Volume: calculated and measured

KC3H3O4N2·H2O (Pnnm)
- calculated, r²SCAN+rVV10: 9.93 Å³/atom
- calculated, r2SCAN: 10.48 Å³/atom
- experiment: 10.72 Å³/atom (296 K, diffraction)

C5H3Br2Cl2HgN (P21/c)
- calculated, r²SCAN+rVV10: 16.98 Å³/atom
- experiment: 17.93 Å³/atom (293 K, diffraction)

C16H10Br12 (P-1)
- calculated, r²SCAN+rVV10: 16.63 Å³/atom
- experiment: 17.33 Å³/atom (298 K, diffraction)

MnSO4·H2O (C2/c)
- calculated, r²SCAN+U: 10.72 Å³/atom
- calculated, r²SCAN+U+rVV10: 10.43 Å³/atom
- experiment: 10.59 Å³/atom (diffraction)

Eu3RuO7 (Cmcm)
- calculated, r2SCAN: 13.21 Å³/atom
- experiment: 13.16 Å³/atom (294 K, diffraction)

CsCrP2S7 (C2)
- calculated, PBE: 27.52 Å³/atom
- calculated, HSE06: 27.02 Å³/atom
- calculated, r2SCAN: 26.14 Å³/atom
- calculated, PBEsol: 25.1 Å³/atom
- calculated, SevenNet-l3i5 (machine-learned potential): 27.65 Å³/atom
- experiment: 24.93 Å³/atom (290 K, diffraction)

NH4W(N2H5)S4 (Pnma)
- calculated, r²SCAN+rVV10: 12.46 Å³/atom
- experiment: 12.89 Å³/atom (298 K, diffraction)

K2CuVSe4 (Fddd)
- calculated, r²SCAN+rVV10: 26.7 Å³/atom
- calculated, PBE: 28.69 Å³/atom
- calculated, PET-OMat-S (machine-learned potential): 28.49 Å³/atom
- calculated, PBEsol: 26.41 Å³/atom
- calculated, r2SCAN: 27.71 Å³/atom
- experiment: 27.39 Å³/atom (293 K, diffraction)